DFT results

Calculations on CaPtAs2 [Cmcm] with PET-OMat-S (machine-learned potential) (remark: without LO-TO splitting) yield a highest-frequency Γ mode without LO–TO splitting of 243 cm-1.
Calculations on UCr4C4 [I4/m] with mBEEF (remark: doubtful: it includes the strain energy of another functional's geometry) yield an enthalpy of formation of 0.06 eV per atom.
With revPBE0, we obtain for In2YRbBr6 [R3, #146] (+1.6% (10-10) biaxial strain, out-of-plane dimension fixed) a calculated lowest direct bandgap of 5.088 eV.
Calculations on Sn2HfS5Se [Cm, #8] (under 0.5 GPa pressure) with TASK yield a m_e* of 0.85 m₀.
With DFT-r2SCAN, we obtain for Pb3SeTe2 [Cmmm, #65] a mean atomic volume of 30.2 Å^3/atom.
With DFT-r2SCAN, we obtain for NbSrB4 [P6/mmm, #191] an enthalpy of formation of -0.43 eV per atom.
Calculations on AgHf [P4/nmm, #129] with DFT-r2SCAN yield a near-Fermi-level density of states (DOS, window half-width ≈ 0.2 eV) of 0.525 states/eV per atom, an average Fermi velocity of 4.800 10⁵ m/s, a G_Hill of 56.33 GPa, an E_VRH of 147.5 GPa, a second-order elastic constant C11 of 177.9 GPa and a second-order elastic constant C12 of 105.7 GPa.
With DFT-PBEsol, we obtain for NbCrF6 [P4/mmm, #123] (ferromagnetically ordered) a near-Fermi-level density of states (DOS, window half-width ≈ 0.2 eV) of 0.386 states/eV per atom, a spin polarisation in the vicinity of the Fermi level of -18.11 % and a highest spin moment of any atom of 2.639 μB.
Calculations on ZrMnLi2Se4 [P2/m, #10] (ferromagnetically ordered) with SOGGA yield a near-Fermi-level density of states (DOS, window half-width ≈ 0.4 eV) of 0.205 states/eV per atom, a spin polarisation in the vicinity of the Fermi level of 41.73 % and a highest spin moment of any atom of 4.231 μB.
With r2SCAN+D3(BJ)-ATM, we obtain for C10H8BCl2N2 [P-1] a mean atomic volume of 11.0 Å^3/atom. Experimentally, it has a volume of 11.18 Å³/atom (100 K, diffraction).
With SCAN, we obtain for Ni4BaO8 [R-3m, #166] a total magnetic moment per atom of 0.16 Bohr magnetons per atom.
Calculations on C4H16Cl4FeN2 [P21/c, #14] (under 0.5 GPa pressure) with r2SCAN+rVV10 yield a mean atomic volume of 10.6 Å^3/atom. Experiment gives C4H16Cl4FeN2 (P21/c) at ambient pressure a volume of 11.92 Å³/atom (173 K, diffraction).